Crystal, Symmetry, System, Theory, Result, experiment
ZnTlAlSe3Te, P1, -0.5% biaxial strain in the (001) plane, B3LYP, "calculated smallest direct gap 1.599 eV; energy relative to the unstrained cell 0.256 meV/atom; mean in-plane stress, positive in tension -0.282 GPa", -
fergusonite LaNbO4, C2/c, -, HSE06, calculated smallest direct gap 5.363 eV, "optical gap = 4.35 eV (from a fit that allows for excitons, at an unstated temperature, by diffuse reflectance, on a powder)"
BeSe, P4/nmm, -, HSE06+D3, calculated smallest direct gap 3.592 eV, "BeSe (zincblende, F-43m): smallest direct gap = 5.5 eV (direct gap at zone centre)"
KO₂Tl, P6₃/mmc, in the unit cell of KInO₂, HSE06, calculated smallest direct gap 2.508 eV, -
trigonal silver dicyanamide (AgC₂N₃), -, +1% [11̄00] uniaxial strain, HSE06, calculated smallest direct gap 4.711 eV, -
AuSiAs, R3m, -1.5% uniaxial strain along [11-20], r2SCAN+SOC, calculated smallest direct gap 1.280 eV, -
CdMgS₂, P3m1, -, LAK, calculated smallest direct gap 2.721 eV, -
AlHfNaO₄, I4̄, -, HSE06, calculated smallest direct gap 5.753 eV, -